- orthorhombic In₃Ga (Cmmm, no. 65), at a pressure of 3 GPa: LDA lowest optical phonon frequency at Γ (imaginary shown as negative) 27.74 1/cm
- orthorhombic Co₃Ni₃Cd₂N₂ (Pmmm, no. 47): LDA mean density of states in a window of roughly ±0.2 eV centred on E_F 0.921 states/eV per atom, spin polarisation near the Fermi level -6.13 %, max. atomic spin moment m_s 0.712 μB
- monoclinic Hf₃ZrN₄ (C2/m, no. 12), +3% uniaxial strain parallel to [010]: SCAN mean density of states in a window of roughly ±0.2 eV centred on E_F 0.305 states/eV per atom
- tetragonal RuMoS₅ (I4mm, no. 107): LAK computed band gap E_g 0.00 eV
- hexagonal MgMn₆Ge₆ (P6/mmm, no. 191): GGA-PBE magnetic moment per atom 0.94 μB/atom [observed: saturation moment per atom 0.9385 μB (polycrystal, in a saturating field, 5 K, magnetisation at 9 T)]
- MnFe2Pd3Ni6 (Pmm2): GGA-PBEsol mean density of states in a window of roughly ±0.4 eV centred on E_F 0.803 states/eV per atom, spin polarisation near the Fermi level -40.46 %, max. atomic spin moment m_s 3.414 μB
- zinc blende ZnS, +2% (001) biaxial strain: Stillinger-Weber (force field) E_strain 4.011 meV/atom, mean in-plane normal stress in the tension-positive convention 1.650 GPa
- monoclinic GeSi₅ (C2/m, no. 12), +1.2% (100) biaxial strain: GGA-PBEsol E_strain 3.119 meV/atom, mean in-plane normal stress in the tension-positive convention 2.043 GPa